orthorhombic germanium monosulfide in Pnma, (100) plane strained biaxially by -1.5%
functional: rev-vdW-DF2
hole effective mass (harmonic mean over directions): 0.434 mₑ
E$_{strain}$: 3.555 meV/atom
mean in-plane stress (negative in compression): -1.738 GPa
expt.: unstrained GeS (orthorhombic layered, Pnma): hole mass = 1.59 m_e (along b, 77 K, ARPES)

Al1 Ga1 P1 Sb1 in P3m1
functional: r²SCAN
hole effective mass (harmonic mean over directions): 0.190 mₑ

Br2 F2 Sn1 in Cmmm, (010) plane strained biaxially by +1.2%
functional: GLLB-SC
remark: doubtful
hole effective mass (harmonic mean over directions): 3.775 mₑ

B7 In1 N8 in Cmm2
functional: rev-vdW-DF2
remark: doubtful
hole effective mass (harmonic mean over directions): 0.696 mₑ

Mo3 S3 Te5 W1 in Pm, P = 4 GPa
functional: rev-vdW-DF2
remark: doubtful
hole effective mass (harmonic mean over directions): 1.917 mₑ

ordered CdS$_{0.125}$Se$_{0.875}$ in Pm
functional: GGA-PBE
hole effective mass (harmonic mean over directions): 0.208 mₑ

bismuth(III) sulfide, 2D form, biaxially strained in plane by +1%
functional: GGA-PBEsol
hole effective mass (harmonic mean over directions): 0.968 mₑ
E$_{strain}$: 1.508 meV/atom
avg. in-plane σ$_{2D}$ (tension > 0): 0.928 N/m

C5 Si3 Ti2 in R3m, (0001) plane strained biaxially by -1.2%
functional: r²SCAN
remark: doubtful
hole effective mass (harmonic mean over directions): 0.732 mₑ